{"formula": "YScInN₃ (yttrium scandium indium nitride)", "sg": "P3m1", "case": "applied [112̄0]–[11̄00] shear of +4.5%", "xc": "vdW-DF2", "remark": "doubtful", "orientationally averaged effective hole mass (harmonic average) [m0]": 0.499}
{"formula": "Mn2Ir4HgGe", "sg": "R-3m", "case": "-3% biaxial strain in the (0001) plane", "xc": "DFT (LDA)", "calculated band gap [eV]": 0.00}
{"formula": "TaSb2PO10", "sg": "Amm2", "xc": "DFT-PBE", "me* [m0]": 0.49}
{"formula": "Al₃As₂Sb", "sg": "I4̄m2", "case": "-0.75% uniaxial deformation along [001]", "xc": "HSE06@PBE", "calculated smallest direct gap [eV]": 1.898}
{"formula": "MnCoP (manganese cobalt phosphide)", "sg": "P6̄2m", "xc": "MACE-MPA-0 (machine-learned potential)", "volume [Å³ per atom]": 11.2, "experimental value": "MnCoP (Pnma): volume = 11.64 Å³/atom (diffraction)"}
{"formula": "In₂Ga₂Al₃P₇ (indium gallium aluminum phosphide)", "sg": "I4̄m2", "xc": "DFT-PBEsol", "orientationally averaged effective hole mass (harmonic average) [m0]": 0.255}
{"formula": "Ru₂Co₂NiSi₁₀ (ruthenium cobalt nickel silicide)", "sg": "R3m", "xc": "DFT-PBEsol", "volume [Å³ per atom]": 13.5}
{"formula": "K₂VW₅O₁₈ (potassium vanadium tungsten oxide)", "sg": "Cmmm", "xc": "DFT-r2SCAN", "magnetic moment [μ_B/atom]": 0.03}